First-principles data

Re2NbS4Se2 (P3m1) | DFT (LDA) | DOS near E_F (about ±0.2 eV) 0.725 states/eV per atom
In3ZnCo4 (P4/mmm) | BEEF-vdW | DOS near E_F (about ±0.2 eV) 0.703 states/eV per atom
InCuGe2O6 (R3) | DFT-PBEsol | DOS near E_F (about ±0.2 eV) 0.463 states/eV per atom
CrAl (Fd-3m), +3% biaxial strain in the (110) plane | DFT (LDA) | maximum site-projected spin moment 0.000 μ_B | strain energy per atom 13.64 meV per atom | average in-plane stress (tensile positive) 4.781 GPa
FeRu2LaO6 (R3) | PET-OMat-S (machine-learned potential) (remark: without LO-TO splitting) | highest optical phonon frequency at Γ 563 1/cm
TiSnPb2O6 (P4/mmm) | SevenNet-0+D3(BJ) (machine-learned potential) (remark: without LO-TO splitting) | highest optical phonon frequency at Γ 742 1/cm
Ga4NPAs2 (P-4m2) | DFT-HSE06 | theoretical electronic band gap 0.7 eV
SnInMgSb (P4mm), -1.5% strain applied along the [001] axis | DFT-PBEsol | atomic volume 25 Å^3/atom
ZnNiC4N4 (P42/mcm), 6 GPa | PET-OMat-S (machine-learned potential) | atomic volume 15 Å^3/atom
Ba5Ga (P4/mmm) | DFT-r2SCAN | theoretical electronic band gap 0.0 eV
InCo7 (Fm-3m) | DFT-PBEsol (remark: without LO-TO splitting) | highest optical phonon frequency at Γ 314 1/cm
UK2O4 (I4/mmm), (100)-plane biaxial strain: +3%, cell clamped out of plane | DSH | theoretical electronic band gap 6.2 eV
PdNbSi (Pnma), -1% strain applied along the [100] axis | DFT-r2SCAN | d_max from Si to its first coordination shell 2.758 Å | strain averaged over the two transverse directions 0.330 %
CdGeP2 chalcopyrite | DFT-PBEsol | atomic volume 22 Å^3/atom; vs measured: volume = 22.15 Å³/atom (diffraction)
NiAs-type NbS | MVS | DOS near E_F (about ±0.2 eV) 0.647 states/eV per atom | mean Fermi speed 5.599 10⁵ m/s
AgMg2Br5 (Cmcm) | DFT-HSE06 | D_calc 4.097 g/cm3 | mean nearest-neighbor separation 2.621 Å | unit-cell parameter a 5.166 Å | b-axis lattice constant 13.02 Å | c lattice constant 13.40 Å | Br-site bond distance averaged over the first neighbor shell 2.672 Å
In3Cu3Pd4Ni2 (P3m1), 3 GPa | DFT-r2SCAN | atomic volume 14 Å^3/atom
Cu2SiS2Te (Imm2) | PET-OMAD-S (machine-learned potential) | lowest Γ-point phonon frequency excluding acoustic modes (imaginary reported as negative) 65.51 1/cm
Al3CuAs2Te2 (P-4m2) | DFT-r2SCAN | electron band mass 0.38 m0
W2Si (P-31m), biaxially strained by -1% in the (0001) plane | DFT-r2SCAN | R at 589 nm 50.02 % | index of refraction n for 589 nm light 4.500 | absorption index k at 589 nm 2.401 | index of refraction n for 193 nm light 1.613 | absorption index k at 193 nm 2.636
K2Sn4SeS7 (P1) | revPBE0 | theoretical E_g (direct) 3.616 eV
Ga2In5Sb7 (R3m) | MACE-MPA-0 (machine-learned potential) | Hill-averaged shear modulus G_H 19.03 GPa | Young's modulus E in the Hill approximation 49.69 GPa | C11 73.65 GPa | C12 29.41 GPa | C13 24.24 GPa | C33 81.28 GPa
HgPbSe2 (Amm2), 2 GPa | SCAN | DOS near E_F (about ±0.2 eV) 0.288 states/eV per atom | mean Fermi speed 4.486 10⁵ m/s
C16H15 (P-1), 1.5 GPa | r²SCAN+D3(BJ) | d_max from C to its first coordination shell 1.496 Å | volumetric change -9.352 %
RhFeMnGe (F-43m), (111)-plane biaxial strain: -2.4%, cell clamped out of plane | HISS (remark: doubtful: the run may have ended in a false, metastable or unconverged electronic or spin state) | total magnetic moment per atom 1.3 Bohr magnetons per atom
Hf2ZrSeTe5 (P3m1) | vdW-DF3-opt2 | theoretical electronic band gap 0.0 eV
AgRaSCl (P4/nmm) | PET-MAD-S 1.6 (machine-learned potential) (remark: without LO-TO splitting) | highest optical phonon frequency at Γ 208 1/cm
Al2PdPt3Y2 (P3m1), uniaxial [0001] strain of -1.5%, laterally clamped | DFT-r2SCAN | mean nearest-neighbor separation 2.676 Å | smallest first-neighbour distance of palladium 2.623 Å | d_max from Pd to its first coordination shell 3.040 Å
Fe2InSi (P4/mmm), spins alternating (110) planes | DFT-HSE06 | theoretical electronic band gap 0.0 eV
Al3NiCo (Imm2), biaxially strained by +1% in the (100) plane | DFT-PBEsol | atomic volume 13 Å^3/atom
TlFe6Ge (P4/mmm) | DFT-HSE06 (remark: doubtful: it relaxed to a cell whose proportions differ from the given one's by over 8%) | DOS near E_F (about ±0.2 eV) 0.350 states/eV per atom | electron spin polarization in an energy window around E_F -26.77 % | maximum site-projected spin moment 3.129 μ_B
Hg3Zn3S4Se2 (P3m1) | Stillinger-Weber (force field) | Hill-averaged shear modulus G_H 27.01 GPa | Young's modulus E in the Hill approximation 72.32 GPa | C11 110.5 GPa | C12 56.45 GPa | C13 54.02 GPa | C33 122.2 GPa